Calculated properties

Task: estimate the r2SCAN result for half-Heusler NbCoSb in F-43m, No. 216.
Answer: G-modulus 58 GPa and elastic modulus (E) 156 GPa

Task: estimate the r²SCAN+rVV10 result for La2I3 in C2/m, No. 12.
Answer: magnetic moment per atom 0.00 μB/atom

Task: estimate the PBE result for WN in R-3m, No. 166.
Answer: average volume per atom 15.9 Å3/atom
Experimentally, WN (P-6m2) has a volume of 10.23 Å³/atom (diffraction).

Task: estimate the r2SCAN result for Hf3Fe2Ni2Si4 in Imm2, No. 44.
Answer: mass per unit volume 9.40 g/cm^3, cohesive energy (E_coh) 5.84 eV/atom and density of states at the Fermi level 0.353 per eV per atom

Q: What does r²SCAN+rVV10 give for CoCl2 in P-3m1, No. 164?
A: The maximum local moment m_max is 2.60 Bohr magnetons, the magnetization is 0.00 T and the energy change from FM to the most stable non-FM ordering is -2 meV per magnetic atom.
In experiments on CoCl2 (R-3m), the ordered moment is 3.15 μB (for Co, 4.2 K).

Q: What does r²SCAN+rVV10, Reuss's bound at 300 K give for LiF in Fm-3m?
A: The Reuss bulk modulus KR at 300 K (r2SCAN) is 69 GPa.
In the lab, LiF (Fm-3m) shows a bulk modulus of 65 GPa (isothermal, static compression).

Task: estimate the r2SCAN result for Yb2Y3P4 in R-3m (remark: the magnetic order is undecided).
Answer: magnetic moment per atom 0.14 μB/atom

Q: What does HSE06 give for NaSnAs in R3m, No. 160?
A: The theoretical smallest valence-to-conduction band separation at the same k-point is 1.18 eV.
When NaSnAs (P63mc) is measured, the smallest direct gap is 0.76 eV (powder, diffuse reflectance).

Q: What does r²SCAN+D4 give for ZnMoO4 in P3121, No. 152?
A: The mass per unit volume is 3.60 g/cm^3 and the energy relative to competing phases is 64 meV per atom.
In experiments on ZnMoO4 (P-1), the density is 4.34 g/cm³.

Task: estimate the PBE result for NaLa2MnO6 in P21/c.
Answer: mass per unit volume 5.81 g/cm^3, energy relative to competing phases 65 meV per atom, cohesive energy (E_coh) 5.72 eV/atom and density of states at the Fermi level 0.55 per eV per atom

Q: What does r2SCAN give for CaPtZn in Pnma, No. 62?
A: The mass per unit volume is 8.47 g/cm^3, the energy relative to competing phases is -31 meV per atom, the cohesive energy (E_coh) is 3.94 eV/atom and the density of states at the Fermi level is 0.33 per eV per atom.

Task: estimate the r2SCAN result for MoNiB in Pnma.
Answer: E_form -0.40 eV/atom